When a neutral vacant boron site (Va_{B}) in Al2BInP4 (No. 160) (relative to the pure elements, supercell of 32 atoms) is calculated with BLYP (remark: doubtful: it includes the strain energy of another functional's geometry), the energy of formation is 1.0 eV. When a neutral vacant beryllium site (Va_{Be}) (10-fold site) in Be17Hf2 (No. 166) (supercell size: 38 atoms, chemical potential limit: Be-rich) is calculated with DFT-PBEsol, the energy of formation is 1.9 eV. We ran DFT-r2SCAN on Cs4O4Ru (No. 12) and found that its maximum site-projected spin moment is 1.135 μ_B. We ran mBEEF on the (100) face of P4Pd2Sr (No. 139) (t_film = 3.4 Å) and found that its electron work function is 4.9 eV. When the (100) surface of CoCu4Al5 (C2/m) (5.0 Å film) is calculated with r2SCAN+rVV10, the computed VBM–CBM gap is 0.0 eV. When the (101) face of HfPd4Zn5 (No. 123) (t_film = 6.0 Å) is calculated with r2SCAN+SOC, the computed VBM–CBM gap is 0.0 eV. When the (001) face of AlRu6Ti5 (No. 71) (t_film = 19.3 Å) is calculated with DFT-HSE06, the electron work function is 4.5 eV. When a neutral manganese-on-titanium antisite (Mn_{Ti}) in MnTe6Ti2 (No. 164) (36 atoms/cell) is calculated with r2SCAN+rVV10, the electronic DOS in a window of about ±0.4 eV centered on the Fermi energy is 0.432 states/eV per atom, the near-EF spin polarization is 40.24 %, the net magnetic moment of the simulation cell (spin only) is 16.18 μ_B and the maximum site-projected spin moment is 3.850 μ_B. When manganese incorporated on the iron sublattice (Mn_{Fe}) in Al6Fe (No. 63) (substituted fraction x = 1/4) is calculated with MS-B86bl (remark: doubtful: it includes the strain energy of another functional's geometry), the substitution energy is 0.1 eV. We ran DFT-PBEsol on the (10-10) surface of Mg2Ge (P-62m) (12.3 Å film) and found that its surface energy is 0.9 J m⁻². As measured, undoped AgAlO2 (3-layer polytype, R-3m) has a band gap of 3.2 eV (powder, diffuse reflectance). We ran DFT-PBEsol on lithium incorporated on the aluminum sublattice (Li_{Al}) in delafossite AgAlO2 (No. 166) (substituted fraction x = 1/16) and found that its computed largest gap near EF is 1.677 eV and its computed energy separation between the highest filled and lowest empty states is 0.000 eV. When a 2D sheet of Hg4O8STe (No. 3) (2-layer) is calculated with HSE06@PBE, the computed VBM–CBM gap is 3.1 eV. When the (010) face of Ir2MgRhY3Zn2 (No. 38) (t_film = 18.5 Å) is calculated with DFT-PBEsol, the computed VBM–CBM gap is 0.0 eV. We ran SCAN on gallium incorporated on the mercury sublattice (Ga_{Hg}) in HgPo (No. 152) (substituted fraction x = 1/12) (remark: doubtful: it includes the strain energy of another functional's geometry) and found that its substitution energy is 0.2 eV. As measured, GdAlO3 (Pnma) has an ordered moment of 6.1 μB (for Gd, below 0.83 of the Néel temperature, neutron diffraction). We ran PBEsol+SOC on GdAlO3 perovskite (Pnma) and found that its maximum site-projected spin moment is 6.743 μ_B and its maximum absolute site-resolved orbital moment m_orb is 0.016 μ_B. We ran PET-OMat-S (machine-learned potential) on InGa6P3NSb3 (Cm) and found that its θD from the mean sound velocity is 295.2 K. When Ga substituting for Pt in Pt2Pd (I4/mmm) (1 in 18) is calculated with optB88-vdW, the electronic DOS in a window of about ±0.4 eV centered on the Fermi energy is 1.352 states/eV per atom. We ran HSE12s on CaCu2Mg5 (No. 71) and found that its electronic DOS in a window of about ±0.2 eV centered on the Fermi energy is 0.407 states/eV per atom. We ran rMS-RPBEl on the (10-10) surface of La3CrAl3Ge2 (P-62m) (18.6 Å film) and found that its net magnetization is 0.4 Bohr magnetons per atom. As measured, bulk Ge2Mo (phase not stated) has a band gap of 0 eV (metallic, no gap). When the (100) face of C11b Ge2Mo (t_film = 6.6 Å) is calculated with DFT-HSE06, the computed VBM–CBM gap is 0.0 eV. We ran GAM on Au substituting for Ni (site 2 of 3) in CoNi5 (Cmmm) (1 in 30) (remark: doubtful: it includes the strain energy of another functional's geometry) and found that its substitution energy is 0.9 eV. When a 2D sheet of GeRhTe3 (No. 148) (3-layer) is calculated with r2SCAN+D3(BJ), the cleavage energy is 0.4 J m⁻². We ran DFT-PBEsol on Ti3VAl2C2 (P-3m1) and found that its electronic DOS in a window of about ±0.4 eV centered on the Fermi energy is 0.451 states/eV per atom, its Hill shear modulus is 119.3 GPa, its Young's modulus (Voigt–Reuss–Hill average) is 283.9 GPa, its elastic constant C11 is 307.7 GPa, its elastic constant C12 is 64.24 GPa and its elastic constant C13 is 86.23 GPa. When C2GeSnTi4 (No. 187) is calculated with DFT-HSE06, the electronic DOS in a window of about ±0.4 eV centered on the Fermi energy is 0.330 states/eV per atom. When Sr2AsBr (I41/amd) is calculated with DFT-HSE06, the ΔHf is -1.8 eV atom⁻¹. When Ga2SSeTe (No. 8) is calculated with DFT-r2SCAN, the a-axis length is 12.82 Å, the b lattice parameter is 3.933 Å and the c-axis length is 5.788 Å. When Pb3Y (No. 221) is calculated with PET-OMAD-S (machine-learned potential), the bulk elastic modulus is 53 GPa. When Si2Sn3 (No. 44) is calculated with PET-OMAD-S (machine-learned potential), the ΔHf is 0.1 eV atom⁻¹. We ran DFT-PBEsol on the (010) face of BiBr5Sr4 (No. 12) (t_film = 9.2 Å) and found that its electron affinity χ is 2.9 eV. We ran DFT-r2SCAN on a neutral vacant aluminum site (Va_{Al}) (4-fold site) in Al6IrSi2 (No. 157) (27 atoms/cell) and found that its electronic DOS in a window of about ±0.4 eV centered on the Fermi energy is 0.278 states/eV per atom. We ran SevenNet-0 (machine-learned potential) on As5Ga3In3P (No. 1) and found that its bulk elastic modulus is 51 GPa. When a neutral vacant palladium site (Va_{Pd}) (site 1 of 5) in AgHfPd14 (No. 123) (relative to the pure elements, supercell of 32 atoms) is calculated with DFT-HSE06 (remark: doubtful: it includes the strain energy of another functional's geometry), the energy of formation is 1.6 eV.